First-principles data

When CoBr2 (P-3m1) is measured, the band gap is 3.0 eV (film, 1 layer, scanning tunnelling spectroscopy). Calculations on CoBr2 in P-3m1 with r2SCAN+D4 yield a computed minimum direct band gap of 1.57 eV.
Experimentally, Cd1 Mo1 O6 Te1 (P-421m) has a band gap of 3.59 eV (tetragonal). Calculations on Cd1 Mo1 O6 Te1 in P-421m, tetragonal with r2SCAN+D4 yield a computed minimum direct band gap of 3.60 eV.
Experiment gives PbCl2 (Pnma) a volume of 25.91 Å³/atom (diffraction). Calculations on cotunnite (PbCl2) in Pnma, orthorhombic with r2SCANh yield a cell volume per atom of 27 Å³/atom.
With BLYP, we obtain for LaRu4P12 in Im-3 a cell volume per atom of 17 Å³/atom.